First-principles data

DFT-r2SCAN run on Na2VPN4 (I-4) finished: volume = 12 Å³/atom
DFT-r2SCAN run on TaNbMn2 (Fm-3m) finished: volume = 14 Å³/atom
DFT-r2SCAN run on VFeAl (I4mm) finished: volume = 13 Å³/atom
r2SCAN+rVV10 run on TmPaS4 (P2/m) finished: volume = 26 Å³/atom
DFT-r2SCAN run on nickel gallium sulfide (C2) finished: volume = 21 Å³/atom
DFT-r2SCAN run on SnSO4 (P21/c) finished: volume = 15 Å³/atom; vs observed: SnSO4 (Pnma): volume = 13.87 Å³/atom (diffraction)
r2SCAN+rVV10 run on RbBaNbSe4 (P21/m) finished: volume = 34 Å³/atom
DFT-r2SCAN run on W2Co3P (P63/mmc) finished: volume = 12 Å³/atom